DFT results

Within DFT-PBEsol, intermetallic Hf3NbPdIn [Pm] is found to have a density of 12.26 g/cm³, a mean distance to the nearest neighbour of 2.928 Å, a mean distance from Nb to its 14 nearest neighbours of 3.141 Å and a mean distance from Hf to its 14 nearest neighbours of 3.147 Å. Within DFT-HSE06, the gallium aluminum nitride GaAl2N3 [I4/mmm] (P = 20 GPa) is found to have a volume of 8.1 Å³/atom. Within DFT-HSE06, scandium oxysulfide [P-3m1] (uniaxially strained by -4.5% along [0001], zero transverse strain) is found to have a theoretical band gap of 3.59 eV. Within DFT (LDA), CoTeI [Pmmn] (at 2 GPa) is found to have a volume of 23.6 Å³/atom. intermetallic BaPd2 [P6/mmm] was studied in DFT-r2SCAN, where its volume equals 26.0 Å³/atom. intermetallic BaAlAu2Zn [I-4m2] was studied in r2SCAN+SOC, where its energy of formation equals -0.62 eV/atom. Within MS-PBEl, CuSnPTe [R3m] (in the unit cell of CuSnAsTe) is found to have a theoretical band gap of 0.00 eV. La2TeSeO6F2 [P1] was studied in r2SCAN+D4, where its theoretical band gap equals 4.43 eV. the barium calcium molybdenum nitride BaCaMo2N2 [P-4m2] was studied in DFT-r2SCAN, where its resistivity from phonons at 300 K (in the basal plane) equals 17.92 μΩ cm, its electron-phonon coupling constant λ equals 0.282 and its electrons' mean free path at 300 K equals 9.709 nm. As measured, unstrained YTaO4 (C2/c) has a band gap of 5.0 eV (transmittance). Within DFT-HSE06, yttrium tantalate [Cmc2_1] (in the unit cell of LaTaO4) is found to have a theoretical smallest direct gap of 5.372 eV. Within DFT-HSE06, Al2PAs [R3m] (under biaxial strain of +0.75% in the (0001) plane) is found to have a theoretical smallest direct gap of 2.969 eV. the bismuth selenide Bi4Se3 [R-3m] was studied in r2SCAN+D3(BJ) (remark: without LO-TO splitting), where its top optical phonon equals 170 cm-1. Within PBEsol+DMFT, V2CGe MAX phase is found to have a largest lasting moment of a d shell in the paramagnet of 0.142 μB, a largest instantaneous moment of a d shell of 1.789 μB and a mass enhancement of the quasiparticles of 1.196. the barium tungsten oxide Ba3W2O9 [R-3m] was studied in SOGGA, where its energy of formation equals -2.73 eV/atom. Within DFT-r2SCAN, BeZn3SeTe3 [Pmm2] is found to have a mean electronic relative permittivity of 7.327 and a long-wavelength refractive index (mean over directions) of 2.707. Within DFT-r2SCAN, zinc aluminum telluride [P-42m] is found to have a volume of 30.8 Å³/atom. Within MACE-MPA-0 (machine-learned potential), Ti2Mo [P4/mmm] is found to have a volume of 16.4 Å³/atom. Within DFT-PBEsol, TaCu2Al [P4/mmm] (on the lattice of TaRh2Al) is found to have a density of states within about 0.2 eV of the Fermi level of 0.511 states/eV per atom. InGa5B2P8 [R3m] was studied in DFT-PBEsol, where its energy of formation equals -0.17 eV/atom. intermetallic BaZnGa3 [I-4m2] was studied in optB86b-vdW, where its volume equals 22.0 Å³/atom. Within DFT (LDA), β-gallium telluride is found to have a lowest optical phonon at the zone centre (negative if imaginary) of 18.05 cm⁻¹. Within DFT-r2SCAN, silver orthophosphate [P-3m1] (uniaxially strained by +1% along [11-20], zero transverse strain) is found to have a lowest optical phonon at the zone centre (negative if imaginary) of 34.62 cm⁻¹. Zn2SSe [P-4m2] was studied in DFT-r2SCAN, where its volume equals 21.1 Å³/atom. MnVCo6Ga4 [C2/m] was studied in PBEsol+SOC, where its density of states within about 0.4 eV of the Fermi level equals 0.653 states/eV per atom, its largest spin moment on one atom equals 2.908 μB and its largest orbital moment on one atom, in size equals 0.021 μB.